Calculated properties

When S (R-3) at ambient pressure is measured, the volume is 24.10 Å³/atom (diffraction). Within r2SCAN+D3(BJ), cyclohexasulfur (S) (under 2 GPa pressure) is found to have an average volume per atom of 20.8 Å³/atom. Within DFT-PBEsol, Y2GeS (R-3m) is found to have an average volume per atom of 22.5 Å³/atom. Within hybrid DFT (HSE06), AgCuPS4 (I-4) is found to have an average volume per atom of 22.1 Å³/atom. Within hybrid DFT (HSE06), CaY2InO (P4/mmm) is found to have an average volume per atom of 22.0 Å³/atom.